Computed values

r²SCAN+rVV10 with independent particles and HSE06's gap, at 589 nm run on AuSbO4 in Cmmm finished: birefringence Δn at 589 nm for a photon energy below the direct gap = 0.491, refractive index n at 589 nm (below the direct band gap) = 2.21
DFT-r2SCAN run on h-BN-type ZnO in P63/mmc finished: enthalpy of formation = -1.6 eV atom⁻¹ [expt.: ZnO (P63mc): formation enthalpy -348.28 kJ/mol, or -1.8048 eV/atom (298.15 K)]
DFT-r2SCAN run on ThRuP in Pnma finished: V/N = 19 A^3/atom
DFT-HSE06 run on hexagonal cesium magnesium chloride in P63/mmc finished: calculated bandgap energy = 6.7 eV [expt.: band gap 8.5 eV]
DFT-r2SCAN run on La4BiO4(SO4)(OH)S2 in Cc finished: calculated smallest direct band-gap energy E_g,dir = 1.37 eV
r²SCAN, at 300 K with vibrations run on Th2Os3Al9 in Cmcm finished: r2SCAN volume at 300 K including vibrational effects = 17.51 A^3/atom
r²SCAN+rVV10 run on BaMg2NiH8 in P-3m1 finished: enthalpy of formation = -0.3 eV atom⁻¹
DD-r²SCANH with spin-orbit coupling run on K2NiF4-type Rb2MgF4 finished: calculated bandgap energy = 12.2 eV
DFT-r2SCAN run on CsAuSe in Cmcm finished: calculated bandgap energy = 2.1 eV
r²SCAN+rVV10 run on ordered Hg0.25Zn0.75Te in P-43m finished: calculated bandgap energy = 1.1 eV
DFT-r2SCAN run on NaMgSb in P4/nmm finished: optical dielectric constant = 7.65, frequency of the lowest Γ-point optical mode = 82 cm^-1, highest zone-centre phonon wavenumber with the longitudinal-optical (LO) correction = 285 cm^-1, mean wavenumber of the polar vibrational modes = 102 cm^-1
DFT-HSE06 run on ordered ZnHf0.5Ti0.5N2 in I-4 finished: calculated bandgap energy = 3.0 eV
DFT-HSE06 run on Zn14As2S17 in Cm finished: calculated smallest direct band-gap energy E_g,dir = 2.88 eV
a learned potential, which relaxed it where DFT didn't run on YSbO3 in P21/c finished: average atomic volume at the MLIP-relaxed geometry = 16.15 A^3/atom, MLFF formation energy at the MLFF-optimized geometry = -2.738 eV atom⁻¹, MLIP hull distance at the MLIP-optimized geometry = 87 meV/atom
a calculation of effective masses (r²SCAN on HSE06's structure, without spin-orbit coupling) run on Rb2Sn2O3 in R-3m finished: averaged hole mass from the r2SCAN meta-GGA = 0.28 m_0, electron DOS mass = 0.80 m_0, electron effective mass in the lightest direction = 0.42 m_0, maximum directional electron effective mass = 0.64 m_0, interband spacing to the next-higher band at the electron band edge = 0.00 eV, valence-band DOS effective mass = 0.27 m_0
HSE06 with spin-orbit coupling run on BiF3 in P63cm finished: uniaxial spin fraction at the CB edge (HSE06) = 100 %, conduction-band-edge spin splitting calculated with HSE06 = 74 meV, HSE06 band-gap energy (SOC included) = 5.75 eV, VB-edge spin splitting Δ_v from HSE06 = 1 meV, α_R (CBM, HSE06) = 0.19 eV Å, HSE06 overall share of conduction-band-edge spins along a single axis = 50 %